Computed values

rhombohedral ordered Sn0.5Ge0.5Se (R-3m), +5.4% shear strain between [11-20] and [1-100]
functional: PET-OMat-S (machine-learned potential)
strain energy E_s: 6.816 meV atom⁻¹
τ_shear: 1.621 GPa

trigonal Se (P3_121)
functional: DFT (PBE)
remark: doubtful: it relaxed to a cell whose proportions differ from the given one's by over 8%
C13: 9.45 GPa
C33: 70.91 GPa
C44: 12.17 GPa
Poisson's ratio (Voigt–Reuss–Hill average): 0.223
polycrystalline longitudinal sound velocity: 2.030 km s⁻¹
speed of sound (shear waves, polycrystal): 1.212 km s⁻¹
experimental value: C13 20.2 GPa (single crystal), C33 76.1 GPa (trigonal, single crystal, 298 K), C44 18.3 GPa (at room temperature, on a single crystal), Poisson's ratio 0.27, longitudinal speed of sound 3350 m/s (293 K); Se (amorphous): transverse speed of sound 0.96 km/s (290 K)